Compound	Symmetry	Case	Theory	Remark	Result	measured
SnZrGe2O8	Cmmm	-	DFT-PBE	doubtful: it includes the strain energy of another functional's geometry	enthalpy of formation -2.0 eV/atom	-
ZnAgLa	P-6m2	-	PET-OMat-S (machine-learned potential)	without LO-TO splitting	top zone-centre optical mode 146 cm⁻¹	-
NiFe	Cm	+1% biaxial strain in the (001) plane	DFT-PBE	-	net spin moment 1.6 μB per atom	unstrained Fe0.5Ni0.5 (alloy, Fm-3m): saturation moment per atom = 1.65 μB (magnetisation)
hexagonal Ge2Sb2Te5	P-3m1	-1% uniaxial strain along [11-20]	rev-vdW-DF2	-	cell volume per atom 30 A^3/atom	-
NiFe2MnGe2	P3m1	-	MACE-MPA-0 (machine-learned potential)	-	cell volume per atom 12 A^3/atom	-
ordered Ta0.2Nb0.8C	C2/m	-3% uniaxial strain along [010]	PET-OMAD-S (machine-learned potential)	-	cell volume per atom 11 A^3/atom	-
TiHf2Te6	P-3m1	-	rev-vdW-DF2	-	enthalpy of formation -0.8 eV/atom	-
ordered Si0.5Ge0.25Sn0.25	P-4m2	+2% biaxial strain in the (001) plane	PET-MAD-S 1.6 (machine-learned potential)	without LO-TO splitting	top zone-centre optical mode 365 cm⁻¹	-
Ba2MgCrO6	P4/mmm	-	DFT-PBEsol	-	mass per unit volume 5.880 g cm⁻³; average distance from each atom to its closest neighbor 2.064 Å; unit cell dimension a 3.949 Å; unit-cell edge length c 8.094 Å; average nearest-neighbor distance at the 6-coordinate Mg site 2.086 Å	-
AlB3N2As2	P3m1	-	MS2	-	N(E) within ~0.2 eV of E_F 0.206 states/eV per atom	-
CuBF4	Cmcm	on the lattice of NaBF4	PBEsol+U	-	effective mass of electrons 0.61 m0	-
Cu3AgCl4	P-43m	-	DFT-PBEsol	-	harmonic mean of the directional hole effective masses 0.659 m0; shear modulus (VRH average) 5.39 GPa; Hill Young's modulus E_H 15.66 GPa; c11 62.16 GPa; c12 52.89 GPa	-